With PBEsol, we obtain for Fe2Pt3Ni3 (Pmm2, No. 25) (remark: doubtful) an electronic DOS in a window of about ±0.2 eV centered on the Fermi energy of 0.784 states/eV per atom. Calculations on shandite-type Ni3Sn2S2 (R-3m) (+3% biaxial strain in the (11-20) plane) with PBEsol yield a V/N of 16 A^3/atom. Experimentally, unstrained Ni3Sn2S2 (R-3m) has a volume of 16.25 Å³/atom (diffraction). With PBE, we obtain for TaNbO5 (Pm, No. 6) (-0.75% uniaxial strain along [100]) an E(ε) − E(0) of 0.636 meV/atom and a tension-positive uniaxial stress of -1.723 GPa. With PBEsol, we obtain for GeSi2N4 (P21/m, No. 11) a V/N of 11 A^3/atom. Calculations on Nb2Cr2CN (P4mm, No. 99) (-1.5% uniaxial strain along [100]) with PBEsol yield a calculated band gap Eg of 0.0 eV. Calculations on fluorite-type platinum dialuminide (+2% biaxial strain in the (001) plane) with PET-OMAD-S (machine-learned potential) yield a lowest zone-center optical phonon frequency (negative if imaginary) of 227.0 cm⁻¹. With GFN1-xTB (tight binding), we obtain for GeSiC (Imm2) an electronic DOS in a window of about ±0.2 eV centered on the Fermi energy of 0.054 states/eV per atom. With PBE, we obtain for HfZrNb2O8 (Pm) (-1.5% uniaxial strain along [001]) (remark: doubtful) an electronic DOS in a window of about ±0.4 eV centered on the Fermi energy of 0.432 states/eV per atom. With vdW-DF-cx, we obtain for In4Al2N3P3 (Cm, No. 8) (+2.25% shear strain between [010] and [100]) an electronic DOS in a window of about ±0.4 eV centered on the Fermi energy of 0.108 states/eV per atom. Calculations on MnTe (manganese telluride) (P63/mmc, No. 194) (at 2 GPa) with LDA yield a V/N of 21 A^3/atom. As measured, MnTe (P63/mmc) at ambient pressure has a volume of 25.25 Å³/atom (diffraction). With PBE, we obtain for ScYAl2O6 (P-3m1, No. 164) a second-order elastic constant C13 of 142.5 GPa, a second-order elastic constant C33 of 281.1 GPa, a second-order elastic constant C44 of 130.2 GPa, a Poisson's ratio (Hill) of 0.286, a speed of sound (longitudinal, polycrystalline) of 8.540 km/s and an isotropic aggregate VS of 4.679 km/s. Calculations on ordered Zr0.5Ti0.5H (Pmm2, No. 25) with PBEsol yield an electronic DOS in a window of about ±0.4 eV centered on the Fermi energy of 0.644 states/eV per atom. Calculations on a freestanding sheet of ordered W0.5Mo0.5Te2 (+1.2% biaxial strain in its plane) with PBEsol (remark: doubtful) yield an electronic DOS in a window of about ±0.2 eV centered on the Fermi energy of 0.177 states/eV per atom. With GFN1-xTB (tight binding), we obtain for GeSi2 (Imm2, No. 44) a V/N of 23 A^3/atom. With HSE06@PBE, we obtain for CdZn3S4 (P3m1) (-2.4% uniaxial strain along [1-100]) a calculated band gap Eg of 2.6 eV. As measured, Cd0.25Zn0.75S (alloy, P63mc) has a band gap of 3.2 eV (film, optical absorption). Calculations on Sr2ZrHfO6 (Fm-3m, No. 225) with PBEsol yield a V/N of 14 A^3/atom. With PBEsol, we obtain for Cs2Sn2Br3I3 (Cmmm, No. 65) (-1% uniaxial strain along [100]) a V/N of 42 A^3/atom. With PBE, we obtain for delta-tungsten mononitride (+2% biaxial strain in the (0001) plane) (remark: doubtful) an E(ε) − E(0) of 15.34 meV/atom. With PBE, we obtain for Sr2NbTiO6 (P4/mmm, No. 123) (+2% uniaxial strain along [001]) a V/N of 13 A^3/atom. Calculations on Ga2AlPSb2 (Imm2, No. 44) (on the lattice of Ga2AlAsSb2) with LDA yield a calculated smallest direct gap of 0.172 eV. Calculations on Sc3Y2Al3N8 (Cm, No. 8) with r2SCAN yield a mean bond length between the Y site and its 6 nearest neighbours of 2.347 Å. With PBEsol, we obtain for K6S2HCl (C2) a conduction-band effective mass of 0.67 m₀. With LDA, we obtain for MgZnSi2As4 (I-4, No. 82) (-3.6% uniaxial strain along [110]) a hole effective mass (harmonic mean over directions) of 0.197 m₀. With RPBE, we obtain for Sc2CrFeO6 (R3, No. 146) (remark: doubtful: it includes the strain energy of another functional's geometry) a formation energy of -2.5 eV atom⁻¹. Calculations on Zn3GeO4 (R3m) with rev-vdW-DF2 yield a calculated smallest direct gap of 0.643 eV. With rev-vdW-DF2, we obtain for Sn3PtSe8 (P-3m1, No. 164) (-0.8% biaxial strain in the (0001) plane) a V/N of 25 A^3/atom. With r2SCAN, we obtain for Ba4AuCrO6 (Cmcm, No. 63) a largest local spin magnetic moment μ_spin of 2.730 μ_B. Calculations on GaB2As2P (Amm2, No. 38) with r2SCAN+rVV10 yield a formation energy of 0.3 eV atom⁻¹. Calculations on a freestanding sheet of NbO2 (niobium dioxide) (-1.6% uniaxial strain along a shortest lattice vector) with r2SCAN (remark: doubtful: the cells may differ in a second way, such as a distortion that only some of them made, so their differences needn't come from the stated change) yield an E_vac − EF of 7.1 eV. With PW91, we obtain for InAlO3 (R3c, No. 161) a conduction-band effective mass of 0.29 m₀. With PBE, we obtain for CuWO3 (Pm-3m, No. 221) a Poisson's ratio (Hill) of 0.412. With PBEsol, we obtain for Sc2AlAs3 (P-6m2) a V/N of 20 A^3/atom.